Computed values

Task: estimate the PBE+D3 result for an isolated sheet of Ge$_{2}$AsP in Cm (1 layer) (remark: doubtful: it includes the strain energy of another functional's geometry).
Answer: formation energy 0.06 eV per atom

When bulk PbS (rocksalt, Fm-3m) is measured, the smallest direct gap is 0.41 eV (300 K, direct).
Task: estimate the HSE06 hybrid DFT result for the (001) surface of galena (PbS) in Fm-3m (18.0 Å film).
Answer: computed smallest direct gap 1.694 eV

Task: estimate the r2SCAN meta-GGA result for epsilon-Cu3Sb in Pmmn.
Answer: volume 14.6 Å³ per atom

Q: What does r2SCAN meta-GGA give for the (11-20) surface of PbSb2O6-type SrSb2O6 in P-31m (8.0 Å film) (remark: doubtful: it includes the strain energy of another functional's geometry)?
A: The surface energy is 1.37 J/m².

Task: estimate the r2SCAN meta-GGA result for $\mathrm{Bi_{Te}}$ (site 1 of 4) in Ti$_{3}$MoSe$_{4}$Te$_{4}$ in P3m1 (25% Bi).
Answer: density of states within about 0.4 eV of the Fermi level 0.445 states/eV per atom

Task: estimate the r2SCAN meta-GGA result for a neutral In-on-Ag antisite in phi-AgIn2 in I4/mcm (24-atom cell).
Answer: density of states within about 0.4 eV of the Fermi level 0.364 states/eV per atom

Task: estimate the DFT (PBEsol) result for an isolated sheet of Sn$_{4}$Mg$_{3}$CdO$_{8}$.
Answer: formation energy -1.54 eV per atom

Experimentally, bulk Sb2Se1.5Te1.5 (alloy) has an optical gap of 0.09 eV (optical properties).
Task: estimate the HSE06+D3(BJ) result for an isolated sheet of Sb$_{4}$Se$_{3}$Te$_{3}$ in Cm (1 layer).
Answer: computed band gap 1.08 eV

Q: What does AM05 give for neutral $\mathrm{V_{Sb}}$ in Cu$_{4}$SbAs in P4mm (24-atom cell)?
A: The density of states within about 0.4 eV of the Fermi level is 0.341 states/eV per atom.

Q: What does DFT (PBEsol) give for Au$_{4}$Pb$_{2}$AsP$_{2}$Sb in Cm (remark: doubtful: the cell and its end members may not have kept one structure)?
A: The energy of mixing from Au4Pb2P3Sb and Au4Pb2As3Sb in the Cm structure is -0.537 meV/atom.

Q: What does DFT (PBE) give for MgRuN$_{2}$ in R3m?
A: The volume is 12.5 Å³ per atom.

Task: estimate the PBE+D3(BJ) result for an isolated sheet of In$_{3}$Ga$_{3}$Se$_{2}$Te$_{4}$ in Cm (1 layer).
Answer: formation energy -0.26 eV per atom

Q: What does revPBE give for TaWMo(100) in Fmm2 (7.9 Å film)?
A: The computed band gap is 0.00 eV.

Task: estimate the PET-MAD-S 1.6 (machine-learned potential) result for Cu$_{4}$BiAs$_{2}$PS$_{4}$ in Pm.
Answer: shear modulus (Hill average) 24.74 GPa, Young's modulus (Hill average) 66.09 GPa, highest zone-centre vibration of the computed cell 421.1 cm⁻¹ and energy of mixing from Cu4BiAs3S4 and Cu4BiP3S4 in the Pm structure 3.922 meV/atom

Q: What does PBE+D3 give for PbSb2O6-type CaSb$_{2}$O$_{6}$(11$\bar{2}$0) in P$\bar{3}$1m (5.3 Å film) (remark: doubtful: it includes the strain energy of another functional's geometry)?
A: The surface energy is 1.42 J/m².

Task: estimate the SevenNet-l3i5 (machine-learned potential) result for a neutral O interstitial in α-CaAlF5 in C2/c (28-atom cell, from the pure elements).
Answer: formation energy 2.92 eV

Task: estimate the HSE06 hybrid DFT result for neutral $\mathrm{V_{S}}$ in a sheet of HfS$_{2}$ (36-atom cell) (remark: doubtful: the step to a band edge, which was taken from another method's bands, may not hold here).
Answer: computed widest gap near the Fermi level 2.103 eV and computed gap between filled and empty levels 0.181 eV

Experiment gives SnO2 (P42/mnm) an electron affinity of 4.45 eV.
Task: estimate the DFT (PBE) result for the (001) surface of pyrite-type SnO2 in Pa-3 (5.1 Å film).
Answer: electron affinity 6.43 eV

Q: What does r2SCAN meta-GGA give for W$_{3}$MoSi$_{8}$(010) in Immm (11.8 Å film) (remark: doubtful: it includes the strain energy of another functional's geometry)?
A: The surface energy is 2.61 J/m².

Experiment gives bulk CdTe (F-43m) a band gap of 1.44 eV.
Task: estimate the DFT (PBEsol) result for the (110) surface of zinc-blende CdTe in F-43m (6.9 Å film).
Answer: computed band gap 1.52 eV

Q: What does DFT (PBEsol) give for $\mathrm{In_{Si}}$ (next to 4 C) in Si$_{4}$C$_{3}$Ge in Amm2 (1 in 16)?
A: The lattice constant a is 3.187 Å, the lattice constant b is 6.730 Å, the lattice constant c is 9.592 Å, the mean distance from the doped site to its 4 nearest neighbours is 2.267 Å and the change in volume per atom is 2.766 %.

Q: What does DFT (PBE) give for $\mathrm{Ru_{Cr}}$ (site 2 of 4) in HfTaCr$_{4}$N$_{6}$ in P3m1 (8.33% Ru) (remark: not the ground state)?
A: The lattice constant a is 2.944 Å, the lattice constant c is 15.71 Å, the mean distance from the doped site to its 8 nearest neighbours is 2.233 Å and the change in volume per atom is 0.750 %.

In experiments on bulk SiO2 (P42/mnm), the optical gap is 8.75 eV (single crystal, 290 K, optical absorption threshold).
Task: estimate the HSE06@PBE result for the (100) surface plane of stishovite (SiO$_{2}$) in P4$_{2}$/mnm (14.8 Å film).
Answer: computed smallest direct gap 6.519 eV

In experiments on Co (Fm-3m), the Young's modulus is 199.7 GPa (β (fcc), 298 K), the C11 is 225 GPa (298 K) and the C12 is 160 GPa (298 K). In experiments on Co (P63/mmc), the shear modulus is 80 GPa (298 K).
Task: estimate the DFT (PBEsol) result for Co in Fm-3m.
Answer: density of states within about 0.4 eV of the Fermi level 1.143 states/eV per atom, spin polarisation near the Fermi level -60.81 %, shear modulus (Hill average) 110.0 GPa, Young's modulus (Hill average) 285.0 GPa, elastic constant C11 317.5 GPa and elastic constant C12 189.3 GPa